Calculated properties

When CdSiSe2 (P-6m2) (-3% uniaxial strain along [0001]) is calculated with r²SCAN, the average DOS within approximately ±0.2 eV of the Fermi level is 0.230 states/eV per atom.

We ran GGA-PBEsol on Cu3Ag3Sn2 (R3m) and found that its average DOS within approximately ±0.2 eV of the Fermi level is 0.238 states/eV per atom.

We ran rev-vdW-DF2 on Ge2SbGaTe5 (P3m1) (-1.6% biaxial strain in the (0001) plane) and found that its average DOS within approximately ±0.2 eV of the Fermi level is 0.335 states/eV per atom, its ΔE vs. the undeformed cell is 3.347 meV/atom and its half-trace of the in-plane stress tensor (compression negative) is -1.174 GPa.

We ran GGA-PBE on hexagonal tungsten mononitride (P-6m2) and found that its average DOS within approximately ±0.2 eV of the Fermi level is 0.522 states/eV per atom and its average band velocity magnitude at EF is 6.948 10⁵ m/s.

We ran r²SCAN on FeRhAl2 (Fm-3m) (remark: doubtful) and found that its average DOS within approximately ±0.2 eV of the Fermi level is 0.433 states/eV per atom.

When silicon carbide (P-6m2) is calculated with rSCAN, the average DOS within approximately ±0.2 eV of the Fermi level is 0.261 states/eV per atom, the average band velocity magnitude at EF is 11.40 10⁵ m/s and the E − EZB is 1466 meV/atom.

We ran r²SCAN on platinum manganese (Pm-3m) (remark: not the ground state) and found that its average DOS within approximately ±0.2 eV of the Fermi level is 0.444 states/eV per atom, its average band velocity magnitude at EF is 7.440 10⁵ m/s, its DOS spin polarization near EF is -31.76 % and its largest single-site spin moment (m_max) is 4.101 μB. In the lab, MnPt (P4/mmm) shows an ordered moment of 4.3 μB (powder, for Mn, 295 K, neutron diffraction).

We ran r²SCAN on C15 CaIr2 (Fd-3m) and found that its average DOS within approximately ±0.2 eV of the Fermi level is 0.902 states/eV per atom.

We ran r²SCAN on SnBi (I-4m2) (+1.2% biaxial strain in the (100) plane) and found that its average DOS within approximately ±0.2 eV of the Fermi level is 0.538 states/eV per atom, its average band velocity magnitude at EF is 10.92 10⁵ m/s, its ΔE vs. the undeformed cell is 2.148 meV/atom and its half-trace of the in-plane stress tensor (compression negative) is 0.827 GPa.

When beta′-MgAg (at 16 GPa) is calculated with SCAN, the average DOS within approximately ±0.2 eV of the Fermi level is 0.239 states/eV per atom and the average band velocity magnitude at EF is 13.85 10⁵ m/s.

We ran GGA-PBEsol on HfNbN2 (P-6m2) and found that its average DOS within approximately ±0.2 eV of the Fermi level is 0.348 states/eV per atom and its average band velocity magnitude at EF is 4.566 10⁵ m/s.

When ZrMoCN (P3m1) (+3.38% shear strain between [11-20] and [1-100]) is calculated with SCAN, the average DOS within approximately ±0.2 eV of the Fermi level is 0.711 states/eV per atom and the average band velocity magnitude at EF is 3.153 10⁵ m/s.

When Sn2ZrNbO6 (Pmm2) (on the lattice of Ge2ZrNbO6) is calculated with optB88-vdW, the average DOS within approximately ±0.2 eV of the Fermi level is 0.233 states/eV per atom.

We ran SCAN on awaruite (Ni3Fe) and found that its average DOS within approximately ±0.2 eV of the Fermi level is 0.592 states/eV per atom, its average band velocity magnitude at EF is 3.902 10⁵ m/s, its DOS spin polarization near EF is -53.72 % and its largest single-site spin moment (m_max) is 3.200 μB. In experiments on it, the ordered moment is 2.97 μB (for Fe, neutron diffraction).

We ran LAK on PbAl2SnO6 (P-3m1) (on the lattice of PbAl2GeO6) and found that its average DOS within approximately ±0.2 eV of the Fermi level is 0.080 states/eV per atom.

We ran r²SCAN on VTi3Si2Ge2 (Pm) (on the lattice of HfTi3Si2Ge2) and found that its average DOS within approximately ±0.2 eV of the Fermi level is 0.539 states/eV per atom.

We ran optB88-vdW on VMoGeSi3 (Amm2) and found that its average DOS within approximately ±0.2 eV of the Fermi level is 0.370 states/eV per atom.

When a nanosheet of CoSb2Te4 (+0.75% biaxial strain in its plane) is calculated with GGA-PBE (remark: doubtful), the average DOS within approximately ±0.2 eV of the Fermi level is 0.467 states/eV per atom.

When rock-salt niobium nitride is calculated with r²SCAN, the average DOS within approximately ±0.2 eV of the Fermi level is 0.474 states/eV per atom, the average band velocity magnitude at EF is 8.501 10⁵ m/s and the energy per atom referenced to the WC-type structure is 227.2 meV/atom.

We ran r2SCAN+D4 on CuSbCl2I2 (P3m1) (at 3 GPa) and found that its average DOS within approximately ±0.2 eV of the Fermi level is 0.555 states/eV per atom.

When Pb3WS6 (Fm-3m) is calculated with r²SCAN (remark: doubtful), the average DOS within approximately ±0.2 eV of the Fermi level is 0.211 states/eV per atom.

We ran DFT-LDA on Cu3Sn (P63/mmc) (+1.5% uniaxial strain along [1-100]) (remark: doubtful) and found that its average DOS within approximately ±0.2 eV of the Fermi level is 0.283 states/eV per atom.

We ran rVV10 on a sheet of ZrSeTe and found that its average DOS within approximately ±0.2 eV of the Fermi level is 0.238 states/eV per atom.

We ran optB88-vdW on FeCoSi4 (R-3m) (at 15 GPa) and found that its average DOS within approximately ±0.2 eV of the Fermi level is 0.551 states/eV per atom.

When Sn (Ia-3) is calculated with SCAN (remark: doubtful), the average DOS within approximately ±0.2 eV of the Fermi level is 0.324 states/eV per atom.

We ran revTPSS on HfTa2C3 (P-3m1) and found that its average DOS within approximately ±0.2 eV of the Fermi level is 0.263 states/eV per atom.

We ran GGA-PBEsol on MgCu2-type ZrZn2 (-3% uniaxial strain along [001]) and found that its average DOS within approximately ±0.2 eV of the Fermi level is 1.199 states/eV per atom and its ΔE vs. the undeformed cell is 8.078 meV/atom.

When FePtPdNi (Pmmm) is calculated with r²SCAN, the average DOS within approximately ±0.2 eV of the Fermi level is 0.628 states/eV per atom, the average band velocity magnitude at EF is 3.716 10⁵ m/s, the DOS spin polarization near EF is -59.15 % and the largest single-site spin moment (m_max) is 3.452 μB.

When ZrTe2 (P63/mmc) is calculated with LDA (VWN) (remark: doubtful), the average DOS within approximately ±0.2 eV of the Fermi level is 0.356 states/eV per atom.

We ran DFT-LDA on Fe4CoPt3 (I4/mmm) (+2.4% biaxial strain in the (001) plane, other dimensions held) and found that its average DOS within approximately ±0.2 eV of the Fermi level is 0.939 states/eV per atom, its DOS spin polarization near EF is -58.74 % and its largest single-site spin moment (m_max) is 2.840 μB.

We ran GGA-PBEsol on Heusler LiIrGa2 (+1.5% biaxial strain in the (001) plane) and found that its average DOS within approximately ±0.2 eV of the Fermi level is 0.390 states/eV per atom, its average band velocity magnitude at EF is 8.055 10⁵ m/s, its ΔE vs. the undeformed cell is 1.221 meV/atom and its half-trace of the in-plane stress tensor (compression negative) is 1.171 GPa.

When TiNbN2 (I41/amd) is calculated with r²SCAN, the average DOS within approximately ±0.2 eV of the Fermi level is 0.446 states/eV per atom.